Computed values

rhombohedral molybdenum(IV) sulfide | HSE06@PBE | computed E_gap 1.23 eV
MgCd4Se5 [R3m] | PBEsol+D3 | computed direct band gap 0.733 eV
CoCuSi4 [R-3m], (11-20) surface, 5.8 Å film | DFT-PBE | work function Φ 4.93 eV
orthorhombic Ta2O5 (tantalum(V) oxide) [Pmmn, #59], (010) surface, slab thickness = 6.6 Å | revPBE | electron affinity 3.49 eV; vs measured: Ta2O5 (phase not stated): electron affinity 3.2 eV
trigonal Al1 Mg5 Sb6 Sr3 [P31m, #157], mid pair | MACE-MPA-0+D3(BJ) (machine-learned potential) | E_int of the pair (< 0 for attraction) 0.353 eV
Pt2Si [P31m], neutral Si vacancy (site 2 of 2), 27-atom cell | DFT-PBEsol | average nearest-neighbor outward relaxation at the defect site -0.047 Å | maximum change in position of a host atom 0.232 Å
monoclinic Cr3 Se4 [C2/m, #12] | DFT-PBEsol | net spin moment 1.36 μ_B/atom
rhombohedral Al1 Ga1 O3 [R3c, #161], (11-20) surface, slab thickness = 7.4 Å | HSE06@PBE | electron affinity 4.59 eV
CrP (chromium monophosphide), (001) thin film, t ≈ 9 Å, outermost P atoms replaced with As | DFT-PBEsol | net spin moment 0.43 μ_B/atom
rhombohedral C5 Nb1 Ta2 Ti2 [R3m, #160] | DFT-PBEsol | average DOS within approximately ±0.4 eV of the Fermi level 0.309 states/eV per atom
rhombohedral MgSiN2 (magnesium silicon nitride) [R3m, #160] | PET-OMAD-S+D3(BJ) (machine-learned potential) | cell volume per atom 10.7 Å3/atom
orthorhombic Ag1 Ga1 Mg2 S2 Se2 [Pmn21, #31] | WC (remark: doubtful: it includes the strain energy of another functional's geometry) | heat of formation -0.90 eV atom⁻¹
tetragonal Ge4 Mo2 Si6 W3 [I4mm, #107] | PET-OMat-S (machine-learned potential) | compression modulus 182 GPa
orthorhombic ZrGeO4 (zirconium orthogermanate) [Cmmm, #65] | DFT-PBEsol | cell volume per atom 11.1 Å3/atom; vs measured: ZrGeO4 (I41/a): volume 10.41 Å³/atom (diffraction)
monoclinic Mo1 S2 Se2 W1 [Pm, #6], two-dimensional crystal, layer count 1 | PBE+D3(BJ) | cleavage energy 0.54 J/m^2
tetragonal Mg2 O1 S1 [P4/mmm, #123] | PBE+D3(BJ) | cell volume per atom 13.6 Å3/atom
orthorhombic Fe2 Pd1 Pt5 [Fmmm, #69] | DFT-r2SCAN (remark: doubtful: it includes the strain energy of another functional's geometry) | E_mix (ref. FePd3 and FePt3, both Pmmm) -27.76 meV per atom
rhombohedral Hg1 Te2 Zn1 [R3m, #160], Al_{Zn} center, 1-in-7 replacement | PBEsol+D3 | computed HOMO-LUMO energy gap ΔE_HL 0.000 eV
CdCl2-type cadmium(II) bromide [R-3m, #166], two-dimensional crystal, layer count 1 | MS2 | electron affinity 3.59 eV
tetragonal Mo1 Te8 Zr1 [P422, #89] | PET-OMAD-S (machine-learned potential) | elastic constant C44 5.27 GPa
monoclinic Ga1 Nb1 S2 Se2 [Pm, #6], two-dimensional crystal, layer count 1 | DFT-r2SCAN | work function Φ 5.66 eV
Fe3Ni4 [R-3m] | MACE-MPA-0 (machine-learned potential) | elastic constant C44 67.68 GPa
tetragonal HfC (hafnium monocarbide) [I4/mmm, #139], +1% biaxial strain in the (001) plane | DFT-PBEsol | a 3.289 Å | unit-cell edge length c 4.587 Å
rhombohedral Cd1 Se1 Te1 Zn1 [R3m, #160] | DFT (LDA) | a 4.236 Å | unit-cell edge length c 20.96 Å | mass density 5.881 g/cm3 | average nearest-neighbor distance 2.556 Å | avg. distance from Te to its 4 NNs 2.682 Å | avg. distance from Se to its 4 NNs 2.541 Å
rhombohedral Mn1 Ni6 O8 [R-3m, #166], neutral V_{Ni} center (site 2 of 2), 30-atom supercell | DFT-PBE | average nearest-neighbor outward relaxation at the defect site 0.139 Å | maximum change in position of a host atom 0.158 Å
Pb2SeTe [P-1], neutral Pb-on-Se antisite, 32-atom cell | DFT-r2SCAN (remark: doubtful: the moment doesn't fit the electron count, so bands are partly filled on this k-mesh) | total magnetization of the cell 0.834 μ_B | highest spin magnetic moment among all atomic sites 0.147 μ_B
tetragonal TiS2 (titanium(IV) sulfide) [I-42d, #122], (110) surface, slab thickness = 7.6 Å | DFT-PBEsol (remark: doubtful: the cells may differ in a second way, such as a distortion that only some of them made, so their differences needn't come from the stated change) | electron affinity 5.51 eV
monoclinic ZrSe2 (zirconium(IV) selenide) [P21/c, #14], (100) surface, slab thickness = 19.2 Å | DFT-PBEsol | average nearest-neighbor distance 2.610 Å | film thickness (nucleus to nucleus) 17.47 Å | smallest interatomic separation 2.508 Å
trigonal C3 Hf1 Ta2 [P-3m1, #164], (10-10) surface, slab thickness = 5.5 Å | DFT-PBE | average DOS within approximately ±0.2 eV of the Fermi level 0.524 states/eV per atom
Cu (copper), (001) thin film, t ≈ 11 Å, outermost Cu atoms replaced with Co | DFT-PBE | average nearest-neighbor distance 2.544 Å | vertical height h between the lowest and highest atoms 9.012 Å | nearest-neighbour distance from a substitution site to the rest of the slab 2.531 Å
GeSi4 [Cm], Sn substituting for Ge (site 2 of 2), 1 in 6 | DFT-r2SCAN | a 6.749 Å | unit cell dimension b 3.897 Å | unit-cell edge length c 16.07 Å | average nearest-neighbor distance at the 4-coordinate dopant site 2.534 Å | change in average atomic volume 1.663 %
cubic Cs2GeF6 (caesium hexafluorogermanate) [Fm-3m, #225] | SevenNet-0 (machine-learned potential) | cell volume per atom 21.6 Å3/atom; vs measured: volume 20.18 Å³/atom (diffraction)